{"compound": "delta-WN", "space_group": "P-6m2", "system": "+2% biaxial strain in the (0001) plane", "method": "DFT-PBEsol", "volume [Å³ per atom]": 10.3, "experiment": "unstrained WN (P-6m2): volume = 10.23 Å³/atom (diffraction)"}
{"compound": "Nb4Co7Ge6", "space_group": "Im-3m", "method": "SevenNet-0 (machine-learned potential)", "longitudinal speed of sound in a polycrystal [km/s]": 5.624, "transverse speed of sound in a polycrystal [km/s]": 2.615, "elastic Debye temperature [K]": 368.6}
{"compound": "HfZrTa2Te8", "space_group": "P2/m", "system": "-2.4% uniaxial strain along [010]", "method": "r2SCAN+D3(BJ)", "longest distance from Hf to its first shell of neighbours [Å]": 2.859, "mean transverse strain [%]": 0.548}
{"compound": "PbTiO2Te", "space_group": "#99", "method": "RPBE", "volume [Å³ per atom]": 20.5}
{"compound": "HgSnSeTe", "space_group": "P-6m2", "method": "PBE0", "remark": "doubtful: the run may have ended in a false, metastable or unconverged electronic or spin state", "calculated smallest direct gap [eV]": 0.555}
{"compound": "TiVSi4", "space_group": "P2/c", "system": "+2% uniaxial strain along [100]", "method": "DFT-r2SCAN", "density of states within about 0.4 eV of the Fermi level [states/eV per atom]": 0.365, "energy relative to the unstrained cell [meV/atom]": 3.793, "uniaxial stress, positive in tension [GPa]": 4.621}
{"compound": "Ba2TiPbO6", "space_group": "#123", "method": "DFT-PBEsol", "formation energy [eV per atom]": -2.46}
{"compound": "ZnSiPSb", "space_group": "R3m", "method": "PBE+SOC", "density of states at the Fermi level [states/eV per atom]": 0.568, "mean Fermi velocity [10⁵ m/s]": 4.310}
{"compound": "SnHfSiO6", "space_group": "P2221", "system": "P2221 order with 0% unlike pairs", "method": "HSE06@PBE", "calculated band gap [eV]": 4.31}
{"compound": "ordered Ti0.25Zr0.75O2", "space_group": "#25", "method": "DFT-PBEsol", "calculated smallest direct gap [eV]": 2.887}
{"compound": "PtTe2", "space_group": "#164", "system": "uniaxially strained by +3% along [0001], zero transverse strain", "method": "r2SCAN+D3(BJ)", "mean distance to the nearest neighbour [Å]": 2.703, "shortest distance from Pt to its first shell of neighbours [Å]": 2.703, "longest distance from Pt to its first shell of neighbours [Å]": 2.703}
{"compound": "Ba2SnTiO6", "space_group": "#99", "method": "GW (G0W0@PBE)", "calculated smallest direct gap [eV]": 4.230}